Calculated properties

compound	symmetry	system	method	result	measured
CsBeVO4	F-43m	-	r²SCAN+rVV10	E_f -2.7 eV atom⁻¹	-
Li3Pd2	R-3m	-	DFT (r2SCAN)	E_f -0.4 eV atom⁻¹	-
CuAu5	P4/mmm	-	DFT (r2SCAN)	mean atomic volume 17 Å³ per atom	-
Ca2MgCd2	I4/mmm	-	DFT (r2SCAN)	flat-surface absorptance averaged over the solar spectrum 30 %; plasmonic figure of merit −ε′/ε″ at 532 nm 0.96; reflectance at 532 nm 69 %; visible light transmission (VLT) at 10 nm film thickness 28 %; difference in %R between polarizations (λ = 532 nm) 0 points	-
LiYZnAl	F-43m	-	DFT (r2SCAN)	mass per unit volume 3.97 g/cm3; ΔE vs. competing phases 137 meV atom⁻¹; atomization energy per atom 2.94 eV atom⁻¹; density of states at the Fermi energy 0.37 per eV per atom	-
CsC4Bi	P-3m1	-	DFT (PBEsol)	magnetization M 0.0 μ_B/atom	-
Tl2Bi2TeSe3	R3m	-	DFT (r2SCAN)	mean atomic volume 32 Å³ per atom	-
HgB2S4	P-1	-	DFT (r2SCAN)	magnetization M 0.0 μ_B/atom	-
MgNb2MoH4	P4/mmm	-	DFT (r2SCAN)	E_f -0.2 eV atom⁻¹	-
Tl2(C3H6)(B12H12)	P3	-	r²SCAN+rVV10	magnetization M 0.0 μ_B/atom	-
CsIn3Te5	Cm	-	DFT (PBE)	E_f -0.5 eV atom⁻¹	-
PaP2S6	R-3	-	DFT (r2SCAN)	mass per unit volume 3.71 g/cm3; ΔE vs. competing phases 152 meV atom⁻¹; atomization energy per atom 4.15 eV atom⁻¹	-
NaSnBiAs2	R3m	-	hybrid DFT (HSE06)	calculated bandgap 0.0 eV	-
Na2PbO3	C2/m	-	DFT (r2SCAN)	magnetization M 0.0 μ_B/atom	-
LuB2C2	P4/mbm	-	PBEsol, quasi-harmonic to first order	mean linear thermal expansivity at room temperature calculated with the PBEsol functional 6.7 10⁻⁶/K; DFT-PBEsol average linear TEC in the range 300–1000 K 8.3 10⁻⁶/K; Grüneisen γ (PBEsol, 300 K) 1.29; thermal pressure coefficient αK_T at room temperature (PBEsol) 3.26 MPa/K	-
Li5ReN4	Pmmn	-	DFT (r2SCAN)	total (electronic + ionic) dielectric constant 8	-
CaCoPt2Si2	Cmmm	-	isotropic Eliashberg theory in PBEsol	superconducting critical temperature Tc from the isotropic Eliashberg equations 0.1 K	-
Ba2NI	R-3m	-	DD-r²SCANH with spin-orbit coupling	calculated bandgap 2.4 eV	-
KNaCu5P3	R3m	-	r²SCAN+rVV10	magnetization M 0.0 μ_B/atom	-
SrGe2P2	P42mc	start: r²SCAN	GW (G0W0 from r²SCAN)	calculated bandgap 1.3 eV	-
Li2RuSi3	R3m	-	DFT (r2SCAN)	mass per unit volume 3.86 g/cm3; ΔE vs. competing phases 86 meV atom⁻¹; atomization energy per atom 4.24 eV atom⁻¹; density of states at the Fermi energy 0.21 per eV per atom	-
NaSnAs	P63mc	-	hybrid DFT (HSE06)	calculated direct band gap 1.00 eV	smallest direct gap 0.76 eV (powder, diffuse reflectance)
hexagonal YAlO3	P63/mmc	-	DFT (r2SCAN)	mass per unit volume 4.63 g/cm3; ΔE vs. competing phases 113 meV atom⁻¹; atomization energy per atom 6.77 eV atom⁻¹	YAlO3 (perovskite, Pnma): density 5.37 g/cm³ (single crystal)
Y2Br3	C2/m	-	DFT (r2SCAN)	DOS effective mass of electrons mde 4.46 m0; minimum directional electron effective mass 0.99 m0; maximum directional electron effective mass 38.19 m0; energy separation to the next conduction band at the CBM 0.31 eV; m*_DOS,h 8.32 m0; lowest hole effective mass in any crystal direction 3.07 m0	-
VO2F	Cc	-	hybrid DFT (HSE06)	calculated bandgap 3.3 eV	-
KNO3	R3m	-	DFT (r2SCAN)	highest Γ-point phonon frequency without LO–TO splitting 1373 cm^-1; dominant Raman peak position (120–400 cm⁻¹ window) 138 cm^-1; scattering efficiency S of the strongest band at Raman shifts from 120 to 400 cm⁻¹ 147.7 10⁻⁹ per cm and steradian; differential Raman cross-section per unit volume summed over all non-LO lines between 120 and 400 cm⁻¹ 188.5 10⁻⁹ per cm and steradian; integrated intensity of the strongest Raman peak between 120 and 400 cm⁻¹ relative to the whole spectrum 57 %	-
Ca3HgGe	P4/nmm	-	DFT (r2SCAN)	mass per unit volume 4.50 g/cm3; ΔE vs. competing phases 69 meV atom⁻¹; atomization energy per atom 2.73 eV atom⁻¹; density of states at the Fermi energy 0.52 per eV per atom	-
PbLaO2Cl	Cmcm	-	DFT (r2SCAN)	mean atomic volume 20 Å³ per atom	-
MgCd2TeO6	P21/c	-	r²SCAN+rVV10	effective hole mass mh* along the direction of largest mass 5.02 m0; VB1–VB2 splitting at the VBM 0.16 eV; smallest vertical gap to the next band up among states near the conduction band edge 2.41 eV; minimum VB1–VB2 splitting over states near the VBM 0.02 eV; energy separation between the CBM and the opposite-spin conduction band edge 0.00 eV; depth of the highest opposite-spin valence state below the valence band maximum 0.00 eV	-
MgCuAl2	Cmcm	-	DFT (PBEsol)	ρ_max/ρ_min over crystal directions 1.71; ρel-ph (T = 300 K, lowest-resistivity direction) 4.81 μΩ cm; ρ(300 K) for 8 nm × 8 nm wire 14.6 μΩ cm; electron mean free time in the Drude model at room temperature 20.0 fs; PBEsol plasma energy 6.50 eV; phonon-limited electrical resistivity at 77 K from the Ziman formula 0.61 μΩ cm	-
RbPd2As2	Cmcm	-	phonons alone in r²SCAN, at 300 K	r2SCAN electron mean free path at room temperature 5.8 nm	-
hexagonal TiB2	-	-	r²SCAN, harmonic	r2SCAN frequency of the lowest optical mode at Γ (negative values denote imaginary frequencies) 520 cm^-1; highest optical phonon frequency at the Gamma point calculated with r2SCAN without LO/TO splitting 892 cm^-1; DFT (r2SCAN) frequency of the lowest-lying period-doubling lattice mode (imaginary taken as negative) 297 cm^-1; wavenumber of the largest imaginary mode at the r²SCAN level (written as negative, 0 if absent) 0 cm^-1; highest phonon frequency calculated with r2SCAN 916 cm^-1; mean vibrational frequency from the r²SCAN functional 556 cm^-1	-